First-principles data

PET-OMat-S (machine-learned potential) gives orthorhombic ordered W0.5Mo0.5 [Cmmm] (+2% biaxial strain in the (100) plane) a cell volume per atom of 16.4 Å^3/atom.

When TiC (Fm-3m) is measured, the volume is 10.13 Å³/atom (diffraction). MACE-MPA-0 (machine-learned potential) gives TiC [P63/mmc] a cell volume per atom of 12.1 Å^3/atom.

GGA-PBE predicts that tetragonal CoZn3 [P42/mnm] has a cell volume per atom of 15.6 Å^3/atom.

LDA gives trigonal ordered Ge0.25Si0.75 [P3m1] (-2% biaxial strain in the (10-10) plane) a cell volume per atom of 19.7 Å^3/atom.